Simulation summary

When monoclinic CoPd3Ge2Si2 (Pm) is calculated with GGA-PBE, the volume is 15 A^3/atom.
When TiO2 (P42/mnm) is measured, the volume is 10.41 Å³/atom (diffraction). We ran GGA-PBE on TiO2(B) (C2/m) and found that its volume is 12 A^3/atom.